Computed values

## Mg3ScAg4 [Im-3m]
r2SCAN+rVV10 results
D(E) averaged from about 0.4 eV below to about 0.4 eV above E_F: 0.530 states/eV per atom

## Li3Mn3SbO8 [C2/m, No. 12], +2.4% biaxial strain parallel to (001)
GGA-PBEsol results
maximum local spin moment: 4.328 μB
strain-induced change in total energy: 5.894 meV atom⁻¹
mean in-plane stress σ_∥ (positive = tensile): 3.928 GPa

## Pb3ZrNb2O9 [Cmmm, No. 65]
PET-OMat-S (machine-learned potential) results
cell volume per atom: 14.2 Å³/atom

## ZrWTi2N4 [P-3m1]
GGA-PBEsol results
ΔH_f: -1.30 eV atom⁻¹

## In8P3As5 [Pm, No. 6], +1% biaxial strain parallel to (001)
GFN1-xTB (tight binding) results
cell volume per atom: 27.7 Å³/atom

## cubic ZnS
GGA-PBE results
low-frequency dielectric constant: 9.4
experiment: static permittivity 8.9 (300 K, oscillator fit to infrared reflectivity)

## HfPtSe2Te2 [P2/m, No. 10], at 4 GPa
r2SCAN+D3(BJ) results
a: 6.176 angstrom
b: 3.770 angstrom
cell parameter along the c axis: 6.552 angstrom
density ρ: 9.079 g/cm3
average nearest-neighbor distance: 2.617 angstrom
shortest Se nearest-neighbour distance: 2.554 angstrom

## KCo2Mg9 [P6/mmm, No. 191]
LAK results
calculated band gap: 0.00 eV

## In3PAsSb [Imm2, No. 44]
PBE+D3 results
ΔH_f: -0.19 eV atom⁻¹

## BaAlSn [P-6m2, No. 187]
vdW-DF2 results
ΔH_f: -0.55 eV atom⁻¹

## Ba3ZrTi2O9 [Pmm2, No. 25], uniaxial [001] strain of +2%
r²SCAN results
strain-induced change in total energy: 2.118 meV atom⁻¹
uniaxial stress σ (positive in tension): 2.660 GPa

## Pb3STe2 [Cmcm, No. 63]
GGA-PBEsol results
cell volume per atom: 31.0 Å³/atom